Simulation summary

According to rev-vdW-DF2, monoclinic B2S3 (P21/c) has a calculated E_g (direct) of 2.24 eV.

At the mBJ level, Pb5S2I6 (C2/m) (on the r2SCAN+rVV10 structure) shows a calculated E_g (direct) of 2.38 eV. In experiments on Pb5S2I6 (C2/m), the optical gap is 2.0 eV (approximate value, reflection spectra).

According to r²SCAN+rVV10, CaFeSi2O6 (C2/c) has a calculated E_g (direct) of 1.06 eV.

According to CAM-B3LYP, monoclinic KSi2P3 (C2/c) (geometry optimized with r2SCAN) has a calculated E_g (direct) of 4.56 eV.

According to hybrid DFT (HSE06), orthorhombic EuBiW2O9 (Pnma) has a calculated E_g (direct) of 2.77 eV.

According to MS2, Mg3Al2Si3O12 (Ia-3d) has a calculated E_g (direct) of 5.68 eV. In the lab, Mg3Al2Si3O12 (Ia-3d) shows a band gap of 8.7 eV (pyrope, 300 K, normal-incidence specular reflectance).

At the DFT-PBEsol level, orthorhombic Cs2CdGe3S8 (P212121) shows a calculated E_g (direct) of 2.29 eV. As measured, it has a band gap of 3.38 eV (orthorhombic).

According to CAM-B3LYP, marcasite-type RuP2 (Pnnm) (on the r2SCAN structure) has a calculated E_g (direct) of 4.43 eV.

At the r²SCANh level, Bi2MnTe4 (R-3m) shows a calculated E_g (direct) of 1.56 eV. As measured, it has a band gap of 0.17 eV (single crystal, 30 K, infrared interband onset).

According to HSEsol, cerussite (PbCO3) (Pnma) has a calculated E_g (direct) of 4.66 eV. Experiment gives it a band gap of 4.4 eV.

At the r²SCAN0 level, CaB3O3(OH)5·4H2O (P21/c) shows a calculated E_g (direct) of 8.00 eV.

According to r²SCAN0, monoclinic K3GdF6 (P21/c) has a calculated E_g (direct) of 9.54 eV.